We ran PBE+D3 on Ag₂MoI₄O₁₄ in C2/c and found that its lattice constant a is 12.404 Å, its lattice constant b is 5.770 Å, its lattice constant c is 17.496 Å and its cell angle β is 98.74 degrees.

When alpha-Sr3(PO4)2 in R-3m is calculated with PBE+D3, the lattice constant a is 5.400 Å and the lattice constant c is 19.833 Å. Experimentally, it has a = 5.378, c = 19.754 Å (diffraction).

We ran DFT-PBE on NaIn(TeO₃)₂ in Pbca and found that its lattice constant a is 8.409 Å, its lattice constant b is 13.882 Å and its lattice constant c is 10.818 Å. As measured, it has a = 8.265, b = 13.568, c = 10.673 Å (298 K, diffraction, on the paper's own axes).

When cubic TaN is calculated with DFT-PBEsol, the lattice constant a is 4.377 Å. In experiments on it, a = 4.336 Å (δ, NaCl type, 298 K).

We ran revTPSS on magnesite (MgCO₃) in R3̄c and found that its lattice constant a is 4.658 Å and its lattice constant c is 15.007 Å. As measured, MgCO3 (R-3c) has a = 4.633, c = 15.013 Å (magnesite, single crystal, natural crystal).

When Sc5Ga3 in P63/mcm is calculated with revPBE, the lattice constant a is 8.169 Å and the lattice constant c is 6.001 Å. Measurements on it find a = 8.067, c = 6.036 Å (Si3Mn5 type).

We ran r2SCAN0 on TmPO₄ in I4₁/amd and found that its lattice constant a is 6.771 Å and its lattice constant c is 5.920 Å. As measured, it has a = 6.839, c = 5.986 Å (tetragonal).

When C15 ScIr₂ is calculated with DFT (r2SCAN), the lattice constant a is 7.358 Å. In experiments on ScIr2 (Fd-3m), a = 7.347 Å (C15).

We ran rVV10 on C14 Laves phase TaFe₂ and found that its lattice constant a is 4.784 Å and its lattice constant c is 7.898 Å. In experiments on TaFe2 (P63/mmc), a = 4.81, c = 7.85 Å (hexagonal).

When Cs₂AgF₄ in Cmce is calculated with optB88-vdW, the lattice constant a is 14.433 Å, the lattice constant b is 6.406 Å and the lattice constant c is 6.405 Å.

We ran revPBE on NaCl-type ThS and found that its lattice constant a is 5.738 Å. Measurements on it find a = 5.682 Å (face-centred cubic).

When KSb in P2₁/c is calculated with DFT (r2SCAN), the lattice constant a is 7.229 Å, the lattice constant b is 6.991 Å, the lattice constant c is 13.477 Å and the cell angle β is 115.01 degrees. In experiments on it, a = 7.156, b = 6.917, c = 13.355 Å (diffraction, on the paper's own axes).

We ran BLYP on KInS₂ in C2/c and found that its lattice constant a is 11.456 Å, its lattice constant b is 11.435 Å, its lattice constant c is 15.512 Å and its cell angle β is 100.71 degrees.

When KIn(TeO₃)₂ in Pnma is calculated with DFT-PBE, the lattice constant a is 13.576 Å, the lattice constant b is 5.908 Å and the lattice constant c is 8.713 Å. Experimentally, it has a = 13.304, b = 5.834, c = 8.251 Å (298 K, diffraction, on the paper's own axes).

When 2H-SnS2 in P-3m1 is calculated with vdW-DF3-opt2, the lattice constant a is 3.683 Å and the lattice constant c is 5.830 Å. As measured, SnS2 (P-3m1) has a = 3.647, c = 5.899 Å (2H).

We ran optB88-vdW on ZrCl₄ in P2/c and found that its lattice constant a is 6.309 Å, its lattice constant b is 7.367 Å, its lattice constant c is 6.231 Å and its cell angle β is 109.07 degrees. When ZrCl4 (P2/c) is measured, a = 6.361, b = 7.407, c = 6.256 Å (X-ray diffraction, on the paper's own axes).